Calculated properties

| crystal | space group | case | functional | remark | result | expt. |
|---|---|---|---|---|---|---|
| TiPtSi2 | - | (010) film, about 9 Å thick (on the ordered crystal's own axes), with Al for the outermost Si | DFT-PBE | - | work function Φ 4.5 eV | - |
| ordered In0.5Al0.5S0.5Se0.5 | P3m1 | - | PET-OMat-S+D3(BJ) (machine-learned potential) | - | cell volume per atom 25 A^3/atom | - |
| ordered W0.5Mo0.5 (010) | Cmmm | 4.5 Å slab | DFT-PBE | - | ⟨dNN⟩ 2.592 Å; vertical distance between the film's topmost and bottommost nuclei 2.054 Å; closest atom–atom distance 2.588 Å | - |
| PbTl3 (0001) | P63/mmc | 11.2 Å slab | DFT-PBE | doubtful | average DOS within approximately ±0.2 eV of the Fermi level 0.486 states/eV per atom | - |
| MnP-type platinum monogermanide (001) | - | 12.1 Å slab | DFT-r2SCAN | - | ⟨dNN⟩ 2.483 Å; vertical distance between the film's topmost and bottommost nuclei 11.35 Å; closest atom–atom distance 2.445 Å | - |
| Sc2CO | R-3m | (10-10) surface, 4.6 Å film | DFT-PBEsol | - | calculated electronic band gap 0.0 eV | - |
| Fe2BaPAs (100) | I4mm | 5.8 Å slab | DFT-PBEsol | doubtful | work function Φ 3.7 eV | - |
| zirconium mononitride (10-10) | P63/mmc | 8.2 Å slab | DFT-PBEsol | - | work function Φ 4.0 eV | ZrN (Fm-3m): work function 3.9 eV |
| ordered In0.5Ga0.5Te | - | isolated sheet | HSE06@PBE | - | calculated largest energy gap near the Fermi level 2.179 eV; calculated gap between the highest occupied and lowest unoccupied levels 2.179 eV | - |
| InTi4C2Sb | P-6m2 | neutral Ti_Sb, 32-atom simulation cell | DFT-PBE | - | average DOS within approximately ±0.4 eV of the Fermi level 0.595 states/eV per atom | - |
| NbSeTe | P63mc | sheet, 3 layers | PBE+D3(BJ) | - | ⟨dNN⟩ 2.657 Å; thickness excluding van der Waals radii 16.68 Å; average interlayer distance d 6.576 Å | - |
| CuRuWTi (110) | P4mm | 8.8 Å slab | DFT-r2SCAN | doubtful: it includes the strain energy of another functional's geometry | surface formation energy 2.1 J m-2 | - |
| tetragonal SrTiO3 | I4/mcm | (100) surface, 5.6 Å film | DFT-PBE | - | E_vac − E_VBM 5.4 eV | SrTiO3 (cubic perovskite, Pm-3m): ionisation energy 7.5 eV ((001) face, photoelectron spectroscopy) |
| ordered AlAs0.75P0.25 | P-43m | - | LAK | - | average electron effective mass 0.33 mₑ | - |
| diamond cubic Si | Fd-3m | neutral Si vacancy, 54-atom cell, from the pure elements | MACE-MPA-0 (machine-learned potential) | - | formation energy E_f 2.6 eV | Si (Fd-3m): vacancy formation energy 4 eV (high-purity bulk, annealed in hydrogen) |
| SnGe2O6 | C2 | - | rigid-ion Morse (force field) | - | bulk modulus B0 8 GPa | - |
| β-LiAl | Fd-3m | neutral Al vacancy, 32-atom cell, Al-rich | DFT (LDA) | doubtful: it includes the strain energy of another functional's geometry | formation energy E_f 0.9 eV | - |
| ordered MoSe0.5S1.5 | - | isolated sheet | DFT-PBE | - | lattice parameter a 6.427 Å; b 11.13 Å; ⟨dNN⟩ 2.432 Å; thickness excluding van der Waals radii 3.455 Å; mean nearest-neighbour (NN) distance of selenium for a coordination number of 3 2.542 Å | - |
| alpha-AgF2 | Pbca | sheet, 1 layer | rev-vdW-DF2 | - | average DOS within approximately ±0.2 eV of the Fermi level 0.843 states/eV per atom | - |
| ordered Zr0.5Ti0.5O2 | I-4m2 | neutral Vac_Zr, -1% biaxial (001) strain, 30-atom supercell, elemental reference states | DFT-PBE | doubtful: it includes the strain energy of another functional's geometry | formation energy E_f 16.0 eV | - |
| rh-indium(III) oxide | - | - | AM05 | - | cell volume per atom 13 A^3/atom | volume 12.61 Å³/atom (diffraction) |
| Sc4AlInN6 | Pm | - | r2SCAN+D3(BJ)-ATM | doubtful | mean clamped-ion dielectric constant 8.044 | - |
| SnTiSrBaO6 | Pmmm | - | DFT-r2SCAN | doubtful: it includes the strain energy of another functional's geometry | formation enthalpy -3.0 eV atom⁻¹ | - |
| Sn2S3Te | R-3m | Bi substituting for Te, 1 in 4 | DFT-PBEsol | - | substitution energy E_sub 0.9 eV | - |
| MgScAlO4 | R3m | (11-20) surface, 8.1 Å film | optB88-vdW | - | electron affinity (EA) 1.9 eV | - |
| ordered Hf0.5Zr0.5SeTe | P3m1 | As_Se (next to 3 Hf), sublattice concentration 1/8 | DFT-PBE | - | average DOS within approximately ±0.4 eV of the Fermi level 0.231 states/eV per atom | - |
| ordered InTe0.25Se0.25S0.5 | - | neutral Te_S (site 1 of 2) in a sheet, 32-atom simulation cell | DFT-PBE | doubtful | E_vac − E_VBM 5.8 eV | - |
| MoSTe | Cm | sheet, 3 layers | DFT (LDA) | - | cleavage energy Ecl 0.3 J m-2 | - |
| Ga3Pt2 | P-3m1 | - | PET-OMAD-S (machine-learned potential) | - | formation enthalpy -0.6 eV atom⁻¹ | - |
| ordered In0.6Al0.4P (100) | I-4m2 | 8.1 Å slab | DFT-PBE | - | electron affinity (EA) 4.1 eV | - |
| Nb2Cr2CN | P4mm | - | DFT-PBEsol | - | average DOS within approximately ±0.4 eV of the Fermi level 0.450 states/eV per atom | - |
| ordered GaP0.5As0.25Sb0.25 | R3m | Se_As, sublattice concentration 1/4 | MACE-MPA-0 (machine-learned potential) | - | substitution energy E_sub -0.1 eV | - |